First-principles data

| formula | space group | case | method | remark | computed band-gap energy [eV] | lab value |
|---|---|---|---|---|---|---|
| orthorhombic barium titanium oxide | - | -1.2% biaxial strain in the (001) plane | GLLB-SC | - | 4.18 | unstrained BaTiO3 (tetragonal, P4mm): band gap = 3.3 eV |
| scheelite-type YAsO4 | I41/a | - | hybrid DFT (HSE06) | - | 5.80 | - |
| NaLaTi2O6 (sodium lanthanum titanate) | No. 25 | at 10 GPa | HSEsol | - | 3.60 | - |
| GeP | - | sheet, +0.75% biaxial strain in its plane | hybrid DFT (HSE06) | - | 2.44 | - |
| 14H-silicon carbide | - | -1.2% biaxial strain in the (0001) plane | DFT (PBEsol) | - | 1.63 | unstrained SiC (4H polytype, P63mc): band gap = 3.26 eV |
| Zn2CdSe3 | No. 36 | on the lattice of Zn2CdS3 | DFT (PBE) | - | 1.43 | - |
| Au2AgGe | No. 187 | - | DFT (r2SCAN) | - | 0.00 | - |
| bronze-phase titania | - | - | GLLB-SC | - | 4.89 | band gap = 3.0 eV (TiO2 (B), n-type) |
| TiGeSi2O8 | No. 156 | - | r2SCAN+rVV10 | - | 4.87 | - |
| AgNO3 (silver(I) nitrate) | No. 160 | - | HSE06@PBE | - | 3.50 | - |
| WGe2SiO8 | No. 71 | +1.2% biaxial strain in the (001) plane | DFT (PBE) | - | 0.00 | - |
| Pt4GeSi3 | No. 6 | -0.5% biaxial strain in the (001) plane | DFT (PBE) | - | 0.00 | - |
| defect chalcopyrite HgIn2Te4 | - | - | HSE06@PBE | - | 1.14 | band gap = 0.86 eV (defect chalcopyrite (uncertain), 298 K) |
| GaB3N2P2 | No. 25 | on the lattice of GaB3N2As2 | LDA+SOC | - | 0.52 | - |
| Tl2ClI | - | sheet, +3% biaxial strain in its plane | HSE06@PBE | - | 3.09 | - |
| MgCd2ZnO4 | No. 6 | +1.8% shear strain between [100] and [010] | HSE06@PBE | - | 2.03 | - |
| NaAuC2N2 | No. 148 | at 5 GPa | hybrid DFT (HSE06) | - | 1.27 | - |
| Al3InN4 | No. 221 | - | hybrid DFT (HSE06) | - | 3.36 | - |
| SnGeSiN4 | No. 6 | -0.5% uniaxial strain along [100] | HSE06@PBE | - | 3.01 | - |
| CoB (cobalt monoboride) | No. 62 | +1.6% biaxial strain in the (001) plane, other dimensions held | DFT-LDA | - | 0.00 | unstrained CoB (Pnma): band gap = 0 eV (a metal, no gap) |
| Sn2SSe3 | P3m1 | +2% biaxial strain in the (0001) plane | DFT (PBE) | doubtful | 0.43 | - |
| spinel cadmium chromium sulfide | - | spins ferromagnetic | rSCAN | - | 1.32 | CdCr2S4 (spinel, Fd-3m): optical gap = 1.57 eV (absorption edge) |
| HfPt2SeTe5 | P3m1 | - | DFT-LDA | - | 0.00 | - |
| SbNbAs2Br2 | No. 187 | - | PBE+D3(BJ) | - | 0.00 | - |
| H2NiO2 | No. 12 | - | r2SCAN+rVV10 | - | 2.51 | H2NiO2 (P-3m1): band gap = 3.5 eV (powder, UV-Vis diffuse reflectance edge) |
| GaAlN2 | No. 156 | - | hybrid DFT (HSE06) | - | 4.13 | - |
| Ge2Sb2Te5 (GST-225) | No. 8 | -1% biaxial strain in the (001) plane | DFT (PBEsol) | - | 0.00 | unstrained Ge2Sb2Te5 (amorphous): optical gap = 0.7 eV (approximate) |
| ZrNbCSi | No. 160 | - | vdW-DF2 | - | 0.00 | - |
| Bi2TeI | No. 166 | -3.6% biaxial strain in the (0001) plane | PBE+D3 | - | 0.00 | - |
| Ga2Al2SiO8 | No. 12 | +1.6% biaxial strain in the (001) plane, other dimensions held | DFT (PBEsol) | - | 2.78 | - |
| NbTi3C4 | No. 47 | -1.2% biaxial strain in the (001) plane | DFT (PBEsol) | - | 0.00 | - |
| CoPdCu | No. 164 | -1.5% biaxial strain in the (0001) plane | PW91 | - | 0.00 | - |